DFT results

We ran LDA on TiMnO<sub>3</sub>-II (remark: not the ground state; doubtful: it includes the strain energy of another functional's geometry) and found that its ΔE<sub>f</sub> is -2.5 eV/atom. Experimentally, TiMnO3 (R-3) has a formation enthalpy of -1355.6 kJ/mol, or -2.81 eV/atom (298 K).
When cubic double perovskite barium zinc tungstate is calculated with PBEsol, the bulk modulus B is 143 GPa.
We ran mBEEF on Mn<sub>2</sub>Fe<sub>3</sub>Al<sub>4</sub> in P-3m1 (under an applied pressure of 12 GPa) (remark: doubtful: the cells may be in different spin or electronic states, so their differences needn't come from the stated change) and found that its total magnetic moment per atom is 0.9 μB per atom.
When a freestanding sheet of SnInBiTe<sub>4</sub> is calculated with HSE06, the calculated VBM–CBM gap is 0.6 eV.
When Pd<sub>4</sub>NiCuSn<sub>2</sub> in Pmmm (under +4.5% shear between [010] and [001]) is calculated with HSE06, the density of states N(E) averaged over approximately E<sub>F</sub> ± 0.2 eV is 0.311 states/eV per atom, the ΔE vs. the undeformed cell is 6.449 meV per atom and the shear stress is 3.083 GPa.
When VMo<sub>3</sub>B<sub>4</sub> in Cmc2<sub>1</sub> (ordering with Cmc21 symmetry, 50% of pairs unlike) is calculated with HSE06, the density of states N(E) averaged over approximately E<sub>F</sub> ± 0.4 eV is 0.398 states/eV per atom.
When VSeS in Pm is calculated with rev-vdW-DF2, the atomic volume is 18 Å³ per atom.
When TiS2 in P63/mmc is calculated with RPA@r2SCAN, the ΔE<sub>f</sub> is -1.3 eV/atom. In the lab, TiS2 (P-3m1) shows a formation enthalpy of -407 kJ/mol (powder, thermochemical tables of Kubaschewski et al.).
When Ca<sub>3</sub>Fe<sub>2</sub>O<sub>5</sub>Br<sub>2</sub> in I4/mmm (-4.5% biaxial strain parallel to (001)) is calculated with rev-vdW-DF2, the atomic volume is 15 Å³ per atom.
When CClN in I4mm (under an applied pressure of 3 GPa) is calculated with HSE06+D3, the atomic volume is 19 Å³ per atom. As measured, CClN (Pmmn) at ambient pressure has a volume of 21.63 Å³/atom (diffraction).
When HgGe2SnSe4 in Cmmm is calculated with rMS-RPBEl, the calculated VBM–CBM gap is 0.0 eV.
When rock salt yttrium nitride in Fm-3m (-1.6% biaxial strain parallel to (110)) is calculated with HSE06, the atomic volume is 14 Å³ per atom. When unstrained YN (Fm-3m) is measured, the volume is 14.50 Å³/atom (diffraction).
When Cu<sub>2</sub>CoAl<sub>4</sub> in P4/mmm is calculated with r2SCAN, the density of states N(E) averaged over approximately E<sub>F</sub> ± 0.2 eV is 0.397 states/eV per atom, the Hill shear modulus is 75.05 GPa, the VRH-averaged elastic modulus E is 189.8 GPa, the elastic constant C<sub>11</sub> is 256.2 GPa, the elastic constant C<sub>12</sub> is 41.86 GPa and the elastic constant C<sub>13</sub> is 99.63 GPa.
We ran PET-OMAD-S (machine-learned potential) on Nb<sub>3</sub>Ru in Pm-3n (+1% strain applied along the [111] axis) and found that its atomic volume is 17 Å³ per atom.
When Mo<sub>2</sub>V<sub>2</sub>FeCoGa<sub>2</sub> in P-4m2 is calculated with PET-OMat-S (machine-learned potential), the elastic constant C<sub>44</sub> is 79.00 GPa, the Hill-averaged Poisson ratio is 0.362, the v<sub>L</sub> (polycrystal) is 5.392 km s⁻¹, the v<sub>t</sub> (polycrystal) is 2.508 km s⁻¹ and the Debye temperature from elastic wave velocities is 352.6 K.
When In<sub>2</sub>PSb in P-4m2 (under an applied pressure of 6 GPa) is calculated with PBEsol, the atomic volume is 22 Å³ per atom.